Q: What does HSE06 give for delafossite CuInO2 (R-3m)?
A: The calculated band gap is 1.73 eV.

Q: What does HSE06 give for Li3BaYCd2Sb4 (P3m1)?
A: The calculated band gap is 0.62 eV.

Task: estimate the TASK result for Li2TiS3 (C2/m).
Answer: calculated band gap 1.15 eV

Task: estimate the r²SCAN result for La6Al16Sn16Sb21 (P-3m1).
Answer: calculated band gap 0.00 eV

Q: What does r²SCAN give for NaBaMgGaS4 (I-4)?
A: The calculated band gap is 3.57 eV.

Task: estimate the HSE06 result for AgAlSi2AsP3 (P1).
Answer: calculated band gap 1.75 eV

Task: estimate the PBEsol result for K2AgAu2 (Immm).
Answer: calculated band gap 0.00 eV

Task: estimate the HSE06 result for Sr3Eu3Mg2Si4O16 (P2/c).
Answer: calculated band gap 2.99 eV

Task: estimate the r2SCAN+rVV10 result for Li3Ag3PbBr8 (R3m).
Answer: calculated band gap 2.53 eV

Q: What does HSE06 give for La2W3O12 (C2/c)?
A: The calculated band gap is 5.38 eV.

Q: What does HSE06 give for Cu2ZnTiTe4 (P31)?
A: The calculated band gap is 1.94 eV.

Q: What does r²SCAN give for Ta3V3C (Fd-3m)?
A: The calculated band gap is 0.00 eV.

Task: estimate the HSE06 result for paraelectric SrBi2Ta2O9 (I4/mmm).
Answer: calculated band gap 3.59 eV
As measured, SrBi2Ta2O9 (Cmc21) has a band gap of 3.94 eV (photoconductivity).

Task: estimate the HSE06 result for PbGa2O5 (P21/c).
Answer: calculated band gap 2.28 eV

Q: What does HSE06 give for Sc2Ti5O13 (C2/c)?
A: The calculated band gap is 4.20 eV.

Task: estimate the r²SCAN result for cubic Laves phase LuCo2 (Fd-3m) (no spin).
Answer: calculated band gap 0.00 eV
When LuCo2 (Fd-3m) is measured, the band gap is 0 eV (a metal, no gap).

Task: estimate the r2SCAN+rVV10 result for rock-salt PrAs (remark: 4f levels left out).
Answer: calculated band gap 0.00 eV

Task: estimate the HSE06 result for Tl2SrF4 (I4/mmm).
Answer: calculated band gap 4.28 eV

Q: What does r2SCAN+rVV10 give for Hg2Se5 (C2)?
A: The calculated band gap is 1.21 eV.

Q: What does HSE06 give for ZnIn2GeP4 (I-42m)?
A: The calculated band gap is 1.69 eV.

Q: What does DD-r2SCANH with spin-orbit coupling give for thortveitite-type Lu2Si2O7?
A: The calculated band gap is 8.25 eV.
Measurements on it find an optical gap of 7.15 eV (10 K, exciton peak in synchrotron VUV luminescence excitation).

Q: What does r2SCAN+rVV10 give for ordered Hg0.5Cd0.5Se (P-4m2)?
A: The calculated band gap is 0.12 eV.

Task: estimate the HSE06 result for Cs5KTi2O7 (P21).
Answer: calculated band gap 4.92 eV

Task: estimate the r²SCAN result for TlPb6MnFeSi6O21 (R-3).
Answer: calculated band gap 1.46 eV